When cubic V-Cr-Fe compound V2CrFe [Fm-3m, No. 225] is calculated with DFT-LDA, the theoretical energy band gap is 0.00 eV.

As measured, In0.2Ga0.8As (alloy, F-43m) has a band gap of 1.13 eV (film, 300 K, direct; epitaxial single crystal on (100) GaAs, n = 1e17-1e18 cm-3, electroreflectance). When tetragonal ordered In0.2Ga0.8As [I-4m2, No. 119] is calculated with evGW@r²SCAN, the theoretical energy band gap is 1.26 eV.

When orthorhombic Y-Rh-Pt compound YRhPt [Imma, No. 74] is calculated with DFT (PBEsol), the K0 is 179 GPa.

We ran DFT (PBEsol) on D03 Fe3Ge (+1% biaxial strain in the (110) plane) (remark: without LO-TO splitting) and found that its highest-frequency Γ mode without LO–TO splitting is 269 cm⁻¹.

We ran hybrid DFT (HSE06) on L12 PtPd3 [Pm-3m] and found that its theoretical energy band gap is 0.00 eV.

When MgIr3 [Imm2] (-2.25% biaxial strain in the (001) plane) is calculated with hybrid DFT (HSE06), the density of states within about 0.2 eV of the Fermi energy is 0.337 states/eV per atom, the mean Fermi velocity ⟨vF⟩ is 7.467 10⁵ m/s, the strain energy is 26.60 meV atom⁻¹ and the mean biaxial stress (tension positive) is -13.78 GPa.

When rhombohedral lutetium iridium fluoride (LuIrF6) [R-3, No. 148] is calculated with PET-OMat-S (machine-learned potential), the Voigt–Reuss–Hill shear modulus is 17.13 GPa, the Young's modulus (Voigt–Reuss–Hill average) is 39.65 GPa, the stiffness matrix element C11 is 42.83 GPa, the stiffness matrix element C12 is -7.42 GPa, the stiffness matrix element C13 is 17.85 GPa and the stiffness matrix element C33 is 45.27 GPa.

In experiments on AlAs (F-43m), the volume is 22.67 Å³/atom (diffraction). When rock-salt aluminum arsenide [Fm-3m, No. 225] is calculated with GFN1-xTB (tight binding), the atomic volume is 16.6 Å3/atom.

When tetragonal PdFeOTe [P4/nmm, No. 129] is calculated with hybrid DFT (HSE06), the density of states within about 0.2 eV of the Fermi energy is 0.336 states/eV per atom, the spin polarization near the Fermi level is -3.23 % and the maximum local spin moment is 3.727 μB.

We ran DFT (r2SCAN) on AgNa2YCl6 [R3] (on the lattice of KNa2YCl6) (remark: without LO-TO splitting) and found that its highest-frequency Γ mode without LO–TO splitting is 255 cm⁻¹.

When trigonal CaAs2O6 [P-31m, No. 162] is calculated with PET-OMAD-S (machine-learned potential), the Voigt–Reuss–Hill shear modulus is 62.04 GPa, the Young's modulus (Voigt–Reuss–Hill average) is 158.8 GPa, the stiffness matrix element C11 is 291.0 GPa, the stiffness matrix element C12 is 118.2 GPa, the stiffness matrix element C13 is 56.39 GPa and the stiffness matrix element C33 is 138.9 GPa.

When tetragonal RaAgSF [P4/nmm, No. 129] is calculated with DFT (r2SCAN), the reciprocal of the direction-averaged inverse hole effective mass is 0.820 m0.